## Ca2STe (R3m)
DFT (PBEsol) results
remark: without LO-TO splitting
ω_max(Γ): 269 cm^-1

## KNa4CuO2Se (P4/mmm)
DFT (PBEsol) results
remark: without LO-TO splitting
ω_max(Γ): 654 cm^-1

## Na2NiSnTe4 (I-4)
hybrid DFT (HSE06) results
calculated energy band gap: 0.81 eV

## AgAlSTe (Cc)
DFT (PBEsol) results
remark: doubtful
static dielectric constant ε_0: 10.0

## RbCO3 (R-3c)
TM results
remark: doubtful: the average over energy may be far from the value at the Fermi level itself, and can even change the other way
DOS within ~0.2 eV of E_F: 1.100 states/eV per atom

## LiMgSeI (R3m)
PBEsol+D3 results
calculated direct gap E_g,dir: 3.037 eV

## ScI3 (R-3), +1.5% biaxial strain in the (0001) plane
r²SCAN+D3(BJ) results
V/N: 39.2 Å³ per atom

## Ca3Nb2O8 (C2/m)
DFT (r2SCAN) results
static dielectric constant ε_0: 8.7
measured: Ca3Nb2O8 (phase not stated): static permittivity 41 (ceramic, at 8.6 GHz)

## In2Al3As3Bi2 (R3m)
PET-OMat-S (machine-learned potential) results
V/N: 29.4 Å³ per atom

## Y3ScO6 (R-3), +1% uniaxial strain along [11-20]
DFT (PBEsol) results
remark: without LO-TO splitting
ω_max(Γ): 623 cm^-1

## NiCoO2 (R-3m), ε_biax = +2.4% in the (0001) plane
optB88-vdW results
calculated energy band gap: 0.00 eV

## SnSi3O8 (Cmmm)
GW (G0W0 from r²SCAN) results
calculated direct gap E_g,dir: 6.314 eV

## SrBe2P2 (P-3m1)
DFT (PBEsol) results
V/N: 16.9 Å³ per atom

## Fe6Co2NiSi3 (Imm2)
DFT (r2SCAN) results
DOS within ~0.4 eV of E_F: 0.374 states/eV per atom
spin polarisation near the Fermi level: 13.01 %
highest Gamma-point phonon wavenumber of the calculated cell: 356.4 cm^-1
largest local magnetic moment (spin contribution): 2.877 Bohr magnetons
energy of mixing ΔE_mix (reference states: Fe2CoSi and Fe2NiSi, both in space group F-43m): -16.13 meV per atom

## LiScAlBiO6 (R3)
MACE-MPA-0+D3(BJ) (machine-learned potential) results
c44: 65.67 GPa
highest Gamma-point phonon wavenumber of the calculated cell: 646.9 cm^-1
energy of mixing ΔE_mix (reference states: LiSc2BiO6 and LiAl2BiO6, both in space group R3): 23.98 meV per atom
Poisson's ratio (Voigt–Reuss–Hill average): 0.290
speed of sound (longitudinal, polycrystalline): 6.214 km/s
shear sound speed (polycrystalline): 3.380 km/s

## Bi4Se3O4 (Amm2), -2.4% biaxial strain in the (010) plane
hybrid DFT (HSE06) results
unit-cell parameter a: 8.143 Å
cell length b: 3.978 Å
unit cell dimension c: 12.99 Å
ρ: 8.974 g/cm^3
mean nearest-neighbor separation: 2.387 Å
shortest O nearest-neighbour distance: 2.251 Å

## MgSr2Al7 (P-4m2), lattice parameters set to MgLa2Al7 values
HISS results
remark: doubtful
DOS within ~0.2 eV of E_F: 0.201 states/eV per atom

## Mg2CdSc6Hg3 (Cmmm)
PET-OMat-S (machine-learned potential) results
remark: without LO-TO splitting
ω_max(Γ): 266 cm^-1

## TaTiGe (P-62m)
DFT (PBEsol) results
V/N: 16.0 Å³ per atom

## LiO (P42/mnm), at 10 GPa
DFT (PBEsol) results
remark: without LO-TO splitting
ω_max(Γ): 893 cm^-1
measured: LiO (P63/mmc) at ambient pressure: highest zone-centre phonon 790 cm⁻¹ (powder, Raman)

## SrPtZn (P63/mmc)
HSE12 results
lowest optical phonon frequency at Γ (imaginary shown as negative): 53.89 cm^-1

## BaZnSbH (P3m1)
DFT (r2SCAN) results
orientationally averaged effective hole mass (harmonic average): 0.228 m₀

## Ta2WRu3 (Amm2)
DFT (PBEsol) results
calculated energy band gap: 0.00 eV

## rhombohedral InSe, ε_biax = +2.4% in the (0001) plane
r²SCAN+D3(BJ) results
unit-cell parameter a: 4.120 Å
unit cell dimension c: 24.83 Å
ρ: 5.290 g/cm^3
mean nearest-neighbor separation: 2.668 Å
shortest In nearest-neighbour distance: 2.668 Å
longest In bond length in the first coordination shell: 2.792 Å
measured: unstrained InSe (rhombohedral, R3m): density 5.53 g/cm³; unstrained InSe (γ, R3m): a = 4.001 Å (single crystal)